First-principles data

compound  space group  case  method  remark  result  expt.
LiTlF$_{4}$  R$\bar{3}$m  -  GGA-PBE  -  theoretical density 6.153 g/cm3; mean distance to the closest neighbouring atom 2.072 Å; lattice constant a 4.033 Å; cell parameter along the c axis 16.52 Å; average distance from the Tl site to its 2 nearest neighbors 2.079 Å  -
ordered Al$_{0.5}$Ga$_{0.5}$As  F$\bar{4}$3m  -  DFT-LDA  doubtful: it includes the strain energy of another functional's geometry  energy per atom referenced to the P$\bar{4}$m2 atomic arrangement -1.219 meV/atom  -
γ-In$_{2}$S$_{3}$  -  -1% (0001) biaxial strain  PBE+D3(BJ)  without LO-TO splitting  highest-frequency Γ mode without LO–TO splitting 297 cm⁻¹  unstrained In2S3 (tetragonal defect spinel, I41/amd): highest zone-centre phonon = 367 cm⁻¹ (Raman scattering)
VS$_{2}$  -  isolated sheet, in-plane uniaxial ε = +1.5%, ⊥ shortest lattice translation  DFT-LDA  -  electron work function 6.15 eV  -